crystal & space group & case & theory & remark & result & experiment \\
\hline
orthorhombic mercury zinc telluride (Hg$_2$ZnTe$_3$) & Imm2, no. 44 & (010)-plane biaxial strain: +1.5% & Stillinger-Weber (force field) & - & volume 32 Å³/atom & - \\
bismuth trisulfide & - & isolated sheet & PBE+D3 & - & electron effective mass 0.15 m_e & - \\
orthorhombic CN$_3$Nb$_2$Ti$_2$ & Pmmm, no. 47 & (100)-plane biaxial strain: +2% & RPBE & doubtful: the k-mesh, or the interpolation on it, may be too coarse & density of states within about 0.2 eV of the Fermi level 0.409 states/eV per atom & - \\
Pb2HfTiO6 & Pmm2 & +2.4% biaxial strain in the (001) plane, other dimensions held & PBE & - & energy relative to the unstrained cell 13.82 meV/atom; mean in-plane stress, positive in tension 6.555 GPa & - \\
Ba2ZrHfO6 & P4/mmm & on the lattice of Ba2ZrTiO6 & PBEsol & - & mean distance to the nearest neighbour 2.205 Å; mean distance from the Hf site to its 6 nearest neighbours 2.038 Å & - \\
orthorhombic RuPdZn$_2$ intermetallic & Pmm2, no. 25 & (010)-plane biaxial strain: +0.5% & PBE & - & density of states within about 0.2 eV of the Fermi level 0.719 states/eV per atom; mean Fermi velocity 3.607 10⁵ m/s & - \\
orthorhombic hafnium titanium tungsten silicide (Hf$_2$TiWSi$_8$) & C222, no. 21 & [001], [100] shear strain component = +1.12% & PBE & - & mean distance to the nearest neighbour 2.572 Å; shortest distance from Ti to its first shell of neighbours 2.626 Å; longest distance from Ti to its first shell of neighbours 2.885 Å & - \\
ZrAl2Sn & Pmm2 & - & PBE & - & density of states within about 0.2 eV of the Fermi level 0.415 states/eV per atom; shear modulus (Hill average) 44.38 GPa; Young's modulus (Hill average) 113.2 GPa; Poisson's ratio (Hill average) 0.275; longitudinal speed of sound in a polycrystal 5.141 km/s; transverse speed of sound in a polycrystal 2.862 km/s & - \\
orthorhombic Fe$_3$CoPdNi intermetallic & Amm2, no. 38 & uniaxial [001] strain of +0.75% & EAM (force field) & - & volume 12 Å³/atom & - \\
AsPS4 & I-4 & - & PBE & - & density 2.454 g/cm³; mean distance to the nearest neighbour 2.140 Å; lattice constant a 5.970 Å; lattice constant c 8.890 Å; mean distance from the As site to its 4 nearest neighbours 2.519 Å & - \\
monoclinic magnesium manganese zinc nitride (MgMnZnN$_3$) & Cc, no. 9 & (100)-plane biaxial strain: -2.4% & PBE & - & density of states within about 0.4 eV of the Fermi level 0.233 states/eV per atom; spin polarisation near the Fermi level 7.01 %; largest spin moment on one atom 1.467 μB; energy relative to the unstrained cell 10.81 meV/atom; mean in-plane stress, positive in tension -5.667 GPa & - \\
orthorhombic O$_{10}$SbTa$_3$ & Pmm2, no. 25 & uniaxial [001] strain of +2.4% & PBEsol & - & electron effective mass 0.63 m_e & - \\
orthorhombic Al$_3$As$_2$P & Imm2, no. 44 & at a pressure of 6 GPa & PBE & - & longest distance from P to its first shell of neighbours 2.352 Å; change in volume -6.886 % & - \\
tetragonal lead ferrotantalate & P4/mmm, no. 123 & - & PBE & doubtful: the average over energy may be far from the value at the Fermi level itself, and can even change the other way & density of states within about 0.2 eV of the Fermi level 0.267 states/eV per atom; spin polarisation near the Fermi level -52.48 % & - \\
alpha-aluminium oxide & - & (0001)-plane biaxial strain: -2.4% & PBE & - & computed band gap 6.3 eV & unstrained Al2O3 (hR10, R-3c): band gap 8.7 eV (ceramic, >99% purity) \\
monoclinic O$_{12}$Si$_3$Sn$_2$Ti & P2, no. 3 & (100)-plane biaxial strain: +2% & rigid-ion Morse (force field) & - & volume 17 Å³/atom & - \\
rhombohedral titanium bismuth aluminum oxide (TiBiAl$_2$O$_6$) & R3, no. 146 & - & RPBE & - & magnetic moment 0.1 μB/atom & - \\
orthorhombic O$_8$Si$_3$Sn & Immm, no. 71 & ε$_{biax}$ = +3% in the (010) plane, all other strains zero & MACE-MPA-0 (machine-learned potential) & - & energy relative to the unstrained cell 31.53 meV/atom; mean in-plane stress, positive in tension 16.95 GPa & - \\
wurtzite zinc telluride & P6$_3$mc, no. 186 & - & HSE06@PBE & - & computed smallest direct gap 2.245 eV & ZnTe (P63mc): band gap 2.3 eV (nanostructure, micro-photoluminescence of single nanowires at room temperature) \\
rhombohedral Ge$_2$SbScTe$_5$ & R3m, no. 160 & - & rev-vdW-DF2 & - & elastic constant C44 10.60 GPa & - \\
tetragonal Ni$_2$SSe & P4mm, no. 99 & - & rev-vdW-DF2 & - & density of states within about 0.2 eV of the Fermi level 1.173 states/eV per atom; mean Fermi velocity 3.155 10⁵ m/s; shear modulus (Hill average) 14.51 GPa; Young's modulus (Hill average) 38.44 GPa; elastic constant C11 63.48 GPa; elastic constant C12 40.95 GPa & - \\
hexagonal zinc(II) sulfide & - & B4-type starting model & PBE & - & computed smallest direct gap 2.083 eV & band gap 3.91 eV (2H, 2 K, gap at Gamma) \\
HfNbC2 & P4/mmm & - & r2SCAN & - & density 10.40 g/cm³; mean distance to the nearest neighbour 2.272 Å; lattice constant a 3.222 Å; lattice constant c 4.545 Å; mean distance from the Nb site to its 6 nearest neighbours 2.276 Å & - \\
tetragonal lanthanum manganese iron germanide (LaMnFeGe$_2$) & I$\bar{4}$m2, no. 119 & uniaxial [110] strain of +4.5% & PBE & doubtful & lattice constant a 4.234 Å; lattice constant c 10.38 Å; density 7.052 g/cm³; mean distance to the nearest neighbour 2.609 Å; shortest distance from Ge to its first shell of neighbours 2.451 Å; longest distance from Ge to its first shell of neighbours 2.451 Å & - \\